{"compound": "NiRhAl2", "space_group": "P4/mmm", "method": "PBEsol", "bulk modulus [GPa]": 191}
{"compound": "Ta2NbN3", "space_group": "P-6m2", "method": "PBEsol", "remark": "without LO-TO splitting", "highest zone-center phonon [cm⁻¹]": 629}
{"compound": "diamond cubic tin", "system": "at 2 GPa", "method": "PET-OMat-S (machine-learned potential)", "remark": "without LO-TO splitting", "highest zone-center phonon [cm⁻¹]": 191, "measured": "Sn (diamond cubic (alpha-Sn), Fd-3m): highest zone-centre phonon 198 cm⁻¹ (film, 300 K, Raman spectroscopy)"}
{"compound": "alpha-quartz silicon dioxide", "system": "at 2 GPa", "method": "PBEsol", "volume [Å³ per atom]": 12.2, "measured": "SiO2 (P3221) at ambient pressure: volume 12.58 Å³/atom (298 K, diffraction)"}
{"compound": "Cd2STe", "space_group": "P-4m2", "method": "PET-OMAD-S (machine-learned potential)", "remark": "without LO-TO splitting", "highest zone-center phonon [cm⁻¹]": 236}
{"compound": "211 MAX phase Nb2AlC", "method": "r²SCAN", "volume [Å³ per atom]": 14.5}
{"compound": "nickeline (nickel arsenide)", "system": "at 5 GPa", "method": "PBEsol", "remark": "without LO-TO splitting", "highest zone-center phonon [cm⁻¹]": 317}
{"compound": "AgBiS2", "space_group": "R-3m", "system": "on the lattice of KBiS2", "method": "HSE06@PBE", "calculated band gap [eV]": 1.55, "measured": "unstrained AgBiS2 (alloy, Fm-3m): band gap 0.79 eV (photothermal deflection spectroscopy)"}